{"compound": "CoNiSi₄", "space_group": "Pmmn", "system": "(100) surface, 5.7 Å film", "method": "DFT-PBEsol", "calculated electronic band gap [eV]": 0.00}
{"compound": "CoRu", "space_group": "Cmcm", "method": "DFT-PBEsol", "atomic volume [Å3/atom]": 11.7}
{"compound": "ordered Si₁.₅Ge₀.₅C", "space_group": "I4̄m2", "system": "(100) surface, 6.5 Å film", "method": "PET-MAD-S 1.6 (machine-learned potential)", "surface formation energy [J m-2]": 1.54}
{"compound": "In", "space_group": "Fm-3m", "method": "DFT-PBEsol", "remark": "doubtful", "DOS within ~0.4 eV of EF [states/eV per atom]": 0.479}
{"compound": "GaInO₃", "space_group": "R3̄", "method": "SevenNet-0+D3(BJ) (machine-learned potential)", "atomic volume [Å3/atom]": 11.4, "measured": "GaInO3 (P63/mmc): volume = 11.42 Å³/atom (diffraction)"}
{"compound": "TiSTe", "system": "2D form, under +3% of biaxial strain in its plane", "method": "DFT-PBE", "remark": "doubtful", "work function φ [eV]": 4.92}
{"compound": "ScNbSi4", "space_group": "I4/mmm", "system": "W substituting for Nb, 1 in 4", "method": "DFT-PBEsol", "lattice parameter a [Å]": 5.079, "lattice constant c [Å]": 7.883, "mean dopant-site bond length (CN = 8) [Å]": 2.628, "volume change per atom [%]": -0.903}
{"compound": "AlW₂", "space_group": "Fmmm", "system": "(001) surface, 19.6 Å film", "method": "DFT-PBE", "remark": "doubtful: it includes the strain energy of another functional's geometry", "surface formation energy [J m-2]": 3.51}
{"compound": "YAl₂N₃", "space_group": "Cmc2₁", "system": "(110) surface, 10.0 Å film", "method": "MACE-MPA-0 (machine-learned potential)", "surface formation energy [J m-2]": 1.46}
{"compound": "MnFePdNi", "space_group": "P4mm", "system": "(110) surface, 7.6 Å film", "method": "DFT-PBEsol", "work function φ [eV]": 4.56}
{"compound": "ordered HfTe₁.₅S₁.₅", "space_group": "Pm", "system": "2D form, 1 layer", "method": "PBE+D3(BJ)", "DOS within ~0.2 eV of EF [states/eV per atom]": 0.194}
{"compound": "ordered In₀.₇₅Ga₀.₂₅As₀.₅Sb₀.₅", "space_group": "P3m1", "method": "DFT-PBE", "ρ_calc [g/cc]": 5.335, "average nearest-neighbor distance [Å]": 2.665, "lattice parameter a [Å]": 4.448, "lattice constant c [Å]": 14.67, "average distance from Ga to its 4 nearest neighbors [Å]": 2.666, "average distance from In to its 4 nearest neighbors [Å]": 2.757}
{"compound": "Cd₃Se₂Te", "space_group": "P3̄m1", "system": "Bi replacing Te, 1 in 4", "method": "DFT (r2SCAN)", "ΔE_sub [eV]": 1.23}
{"compound": "MgCdTe2", "space_group": "R3m", "system": "(11-20) surface, 11.4 Å film", "method": "DFT (r2SCAN)", "electron affinity [eV]": 3.54}
{"compound": "ordered InAs₀.₅Sb₀.₅", "space_group": "R3m", "system": "(112̄0) surface, 4.5 Å film", "method": "DFT-PBEsol", "average nearest-neighbor distance [Å]": 2.664, "slab thickness between the outermost nuclei [Å]": 3.121, "minimum interatomic distance [Å]": 2.589}
{"compound": "Hf3Zr2", "space_group": "C2/m", "system": "(001) surface, 21.7 Å film", "method": "PET-OMat-S (machine-learned potential)", "surface formation energy [J m-2]": 1.84}
{"compound": "PtGa", "space_group": "P2₁3", "system": "(110) surface, 3.5 Å film", "method": "DFT-PBE", "DOS within ~0.2 eV of EF [states/eV per atom]": 0.531}
{"compound": "ordered Mg₀.₇₅Cd₀.₂₅Cu₂", "space_group": "P4̄m2", "method": "DFT-PBEsol", "DOS within ~0.4 eV of EF [states/eV per atom]": 0.381, "energy relative to the composition-weighted average of MgCu₂ and CdCu₂ in their Fd3̄m forms [meV per atom]": -13.08}
{"compound": "MoNbAs₂", "space_group": "P3̄m1", "system": "(101̄0) surface, 8.6 Å film", "method": "DFT-PBE", "DOS within ~0.2 eV of EF [states/eV per atom]": 0.803}
{"compound": "ScInGa₂O₆", "space_group": "P3̄m1", "method": "DFT-PBEsol", "harmonic mean of the directional hole effective masses [mₑ]": 2.277, "shear modulus (VRH average) [GPa]": 80.80, "Young's modulus E in the Hill approximation [GPa]": 212.8, "elastic stiffness coefficient c11 [GPa]": 293.6, "elastic stiffness coefficient c12 [GPa]": 154.7}
{"compound": "MgCdIn4O8", "space_group": "F-43m", "system": "neutral O vacancy (next to 1 Cd and 3 In), 28-atom cell, from the pure elements", "method": "MACE-MPA-0 (machine-learned potential)", "formation energy E_f [eV]": 4.28}
{"compound": "2H-molybdenum(IV) selenide", "space_group": "P6₃/mmc", "system": "Sb replacing Mo, 1 in 8", "method": "r2SCAN+D3(BJ)", "lattice parameter a [Å]": 3.391, "lattice constant c [Å]": 12.83, "mean dopant-site bond length (CN = 6) [Å]": 2.667, "volume change per atom [%]": 4.105}
{"compound": "TaNbW2", "space_group": "P2/m", "system": "neutral Ta vacancy, 32-atom cell, from the pure elements", "method": "DFT-PBEsol", "formation energy E_f [eV]": 3.90}
{"compound": "TiVCo₄Sn₂", "space_group": "P4/mmm", "method": "DFT-PBEsol", "ρ_calc [g/cc]": 8.932, "average nearest-neighbor distance [Å]": 2.580, "average distance from V to its 8 nearest neighbors [Å]": 2.575, "average distance from Ti to its 8 nearest neighbors [Å]": 2.594}
{"compound": "Ga2SeS", "space_group": "P-6m2", "system": "Ge substituting for Ga (next to 1 Ga and 3 Se), 1 in 16", "method": "PBE+D3(BJ)", "lattice parameter a [Å]": 3.713, "lattice constant c [Å]": 15.58, "mean dopant-site bond length (CN = 4) [Å]": 2.519, "volume change per atom [%]": 0.603}
{"compound": "BaSeS", "space_group": "Cc", "method": "DFT (LDA)", "me* [mₑ]": 0.24}
{"compound": "WMoSeTe3", "space_group": "P3m1", "system": "neutral Mo-on-W antisite, 24-atom cell", "method": "DFT (r2SCAN)", "calculated widest gap in the density of states around EF [eV]": 0.783, "calculated ε(lowest unoccupied) − ε(highest occupied) [eV]": 0.783}
{"compound": "LiTi₂O₄", "space_group": "I4₁/amd", "system": "Na replacing Li, 1 in 4", "method": "DFT (LDA)", "remark": "doubtful: it includes the strain energy of another functional's geometry", "ΔE_sub [eV]": 0.91}
{"compound": "K₂TaBiO₆", "space_group": "Fm3̄m", "system": "F replacing O, 1 in 18", "method": "SevenNet-l3i5 (machine-learned potential)", "ΔE_sub [eV]": -2.11}
{"compound": "TaWMoS₆", "system": "2D form", "method": "DFT-PBEsol", "DOS within ~0.4 eV of EF [states/eV per atom]": 0.312}
{"compound": "GeSi₂N₄", "space_group": "Pm", "system": "Ga replacing Ge (site 1 of 2), 1 in 4", "method": "DFT-PBEsol", "remark": "doubtful", "cell spin magnetic moment [Bohr magnetons]": 0.070, "largest local spin magnetic moment μ_spin [Bohr magnetons]": 0.029}
{"compound": "ordered AlP₀.₆As₀.₄", "space_group": "Imm2", "system": "(100) surface, 7.9 Å film", "method": "RPBE", "VBM depth below vacuum [eV]": 5.54}